DFT results

platinum oxide PtO$_{2}$, 2D sheet; PBEsol; EA 5.17 eV
copper bromide CuBr, 2D sheet, on the lattice of CuI; LDA; conduction-band effective mass 0.40 m_0
lanthanum yttrium oxide LaYO$_{3}$ (P3m1); r2SCAN (remark: without LO-TO splitting); highest phonon wavenumber at q = 0 (without LO–TO splitting) 492 cm^-1
rubidium copper manganese nitride RbCuMnN$_{2}$ (P$\bar{4}$m2), at 6 GPa; LDA; magnetic moment 0.47 μB/atom
sodium oxide Na$_{2}$O (Pn$\bar{3}$m); revPBE; V/N 22.1 Å3/atom; vs experiment: Na2O (Fm-3m): volume 14.25 Å³/atom (diffraction)
Al$_{2}$GaInAs$_{2}$Sb$_{2}$ (Pm, monoclinic), +2.4% biaxial strain in the (001) plane; HSE03; calculated bandgap 0.00 eV
titanium tantalum oxide TiTaO$_{4}$ (Cmmm); MACE-MPA-0 (machine-learned potential); V/N 11.4 Å3/atom
indium gallium nitride InGaN$_{2}$ (P3m1), -1.5% biaxial strain in the (11-20) plane; PBE0@PBE; calculated bandgap 1.78 eV; vs experiment: In0.5Ga0.5N (alloy, wurtzite, P63mc): band gap 1.75 eV (film, 295 K, optical absorption)
Mg$_{2}$SiO$_{4}$ (P$\bar{3}$m1), +2% uniaxial strain along [0001], other dimensions held; LDA; reciprocal of the direction-averaged inverse hole effective mass 3.459 m_0; strain energy 4.304 meV atom⁻¹; uniaxial stress σ (positive in tension) 7.184 GPa
copper nickel sulfide Cu$_{2}$NiS$_{3}$ (P$\bar{6}$m2); PBE; density 4.689 g/cm3; average nearest-neighbor distance 2.190 Å; cell length a 3.756 Å; lattice constant c 16.35 Å; average S-site bond length (first coordination sphere) 2.237 Å
HgMnTe2 (P-4m2); HSE06 (remark: not the ground state); magnetic moment 1.25 μB/atom
ScIn2GaN4 (P3m1), +1.2% biaxial strain in the (0001) plane; PBE; calculated bandgap 0.81 eV
Cd$_{3}$F$_{2}$Br$_{2}$Cl$_{2}$ (Fmmm), +1% uniaxial strain along [001], other dimensions held; LDA (remark: doubtful); reciprocal of the direction-averaged inverse hole effective mass 0.691 m_0
CsCdBr3 (P63/mmc), -0.5% uniaxial strain along [0001]; PBEsol; conduction-band effective mass 0.30 m_0
hafnium zirconium carbide Hf$_{2}$ZrC$_{3}$ (Cmmm); rev-vdW-DF2; density of electronic states g(E) within roughly 0.4 eV on either side of the Fermi level 0.138 states/eV per atom
KScCd2F8 (Cm), -0.75% uniaxial strain along [010]; PBE; maximum first-shell Sc–neighbour separation r$_{max}$ 2.072 Å
MnSb$_{2}$O$_{6}$ (P321); PBE+U; magnetic moment 0.18 μB/atom; vs experiment: saturation moment per atom 0.5444 μB (trigonal chiral layered, powder, in a saturating field, 2.4 K, pulsed-field magnetisation)
GeZnO$_{2}$ (P2$_{1}$/m); rVV10; V/N 13.5 Å3/atom
vanadium iridium sulfide VIrS$_{4}$ (P2$_{1}$/c), at 5 GPa; HSEsol; highest spin moment of any atom 2.106 μB
Rb$_{4}$PCl (P$\bar{6}$m2); PW91; density of electronic states g(E) within roughly 0.2 eV on either side of the Fermi level 0.056 states/eV per atom
zinc-blende AlAs, at 3 GPa; LDA; static dielectric constant κ 11.2; vs experiment: AlAs (zincblende, F-43m) at ambient pressure: static permittivity 10.1 (300 K)
Mn-Ga compound MnGa$_{6}$ (Cmcm); PBEsol; V/N 15.5 Å3/atom
Pb$_{2}$SSe, 2D sheet; HSE06@PBE (remark: doubtful: the k-points may have missed a band edge, or a crossing of bands); calculated smallest direct gap 1.372 eV
BaNaAgSnSe4 (C2), at 1 GPa; PBE (remark: without LO-TO splitting); highest phonon wavenumber at q = 0 (without LO–TO splitting) 226 cm^-1
indium yttrium aluminum nitride In$_{2}$YAlN$_{4}$ (Cm); PET-MAD-S 1.6 (machine-learned potential) (remark: without LO-TO splitting); highest phonon wavenumber at q = 0 (without LO–TO splitting) 677 cm^-1
HfZrP$_{2}$I$_{2}$, 2D sheet; PBE; reciprocal of the direction-averaged inverse hole effective mass 0.343 m_0
cubic perovskite SrZrO$_{3}$, at 7.5 GPa; GW (G0W0 from PBE); calculated smallest direct gap 5.287 eV
lanthanum palladium antimonide LaPd$_{2}$Sb$_{2}$ (P4/nmm), -0.5% biaxial strain in the (100) plane; r2SCAN; lattice constant c 10.36 Å; density 8.639 g/cm3; average nearest-neighbor distance 2.794 Å; smallest first-neighbour distance of antimony 2.600 Å; maximum first-shell Sb–neighbour separation r$_{max}$ 2.695 Å; ε$_{⊥}$ (normal to the (100) plane) 0.625 %; vs experiment: unstrained LaPd2Sb2 (P4/nmm): a = 4.568, c = 10.266 Å (polycrystal)
Ti3VAl2C2 (P3m1), +2% biaxial strain in the (0001) plane, other dimensions held; MACE-MPA-0 (machine-learned potential); strain energy 11.74 meV atom⁻¹; average in-plane stress (tensile positive) 6.674 GPa
Li$_{9}$P$_{2}$N (R$\bar{3}$m), +3% biaxial strain in the (10-10) plane, other dimensions held; optB86b-vdW; reciprocal of the direction-averaged inverse hole effective mass 0.943 m_0
Rb2KAsF6 (Fm-3m), +0.75% shear strain between [001] and [110]; r2SCAN; strain energy 0.029 meV atom⁻¹; shear component of the stress tensor 0.059 GPa
scandium indium aluminum oxide Sc$_{2}$InAlO$_{6}$ (R3); r2SCAN; V/N 11.1 Å3/atom